Computed values

PBEsol run on akimotoite (MgSiO3) (R-3, rhombohedral), +2% [0001] uniaxial strain, lateral dimensions fixed finished: calculated Eg^dir = 5.963 eV; vs experiment: unstrained MgSiO3 (enstatite, Pbca): band gap 8.8 eV (300 K, normal-incidence specular reflectance)
rigid-ion Morse (force field) run on SnGe2O6 (C222, orthorhombic) finished: mean atomic volume = 19.2 A^3/atom
PBEsol run on Hg4Zn4S3Te5 (P3m1, trigonal), under uniaxial strain of +2.4% in the [1-100] direction finished: mean atomic volume = 28.0 A^3/atom
SevenNet-l3i5 (machine-learned potential) run on RbZnCO3F (P-6m2, hexagonal) (remark: without LO-TO splitting) finished: maximum zone-center phonon frequency (no LO-TO splitting) = 1437 cm-1
LDA run on Fe3Co2Ni (P4/mmm), +1% uniaxial strain along [001] finished: mean atomic volume = 10.6 A^3/atom
PBE run on Ni2MnIn (P4/mmm, tetragonal) finished: mean atomic volume = 14.0 A^3/atom; vs experiment: Ni2MnIn (Fm-3m): volume 13.96 Å³/atom (diffraction)
PBE run on ScMn2Si2 (Pbcm, orthorhombic) finished: ΔEf = -0.56 eV atom⁻¹
LAK run on In2Al3As4Sb (R3m, rhombohedral) finished: electron band mass = 0.11 m_0
r2SCAN run on vacancy-ordered double perovskite Rb2MoCl6 finished: mean atomic volume = 28.0 A^3/atom
SevenNet-0 (machine-learned potential) run on CaTiO2Se (Pmm2, orthorhombic) (remark: doubtful: it relaxed to a cell whose proportions differ from the given one's by over 8%) finished: softest optical mode frequency at q = 0 (negative if unstable) = -169.1 cm-1
LDA run on Al2SeS (P-6m2, hexagonal) finished: electron band mass = 0.67 m_0
WC run on CdGeO3 (R-3c, rhombohedral), (0001) biaxial strain, ε = +1% finished: electron band mass = 0.17 m_0
PBEsol run on α-Ti (P63/mmc, hexagonal) finished: softest optical mode frequency at q = 0 (negative if unstable) = 127.9 cm-1
revPBE run on Li2CuW2O8 (P-1, triclinic), under uniaxial strain of -1.5% in the [100] direction finished: magnetization M = 0.08 μB per atom
r2SCAN run on SnSiO4 (Pc, monoclinic), (001) biaxial strain, ε = -2% finished: length of lattice vector a = 5.405 Å, b = 7.852 Å, lattice parameter c = 4.289 Å, mass per unit volume = 3.847 g/cm^3, average nearest-neighbor distance = 1.728 Å, minimum first-shell distance around Sn = 1.917 Å
MACE-MPA-0 (machine-learned potential) run on FeB-type YNi (Pnma, orthorhombic) finished: ΔEf = -0.43 eV atom⁻¹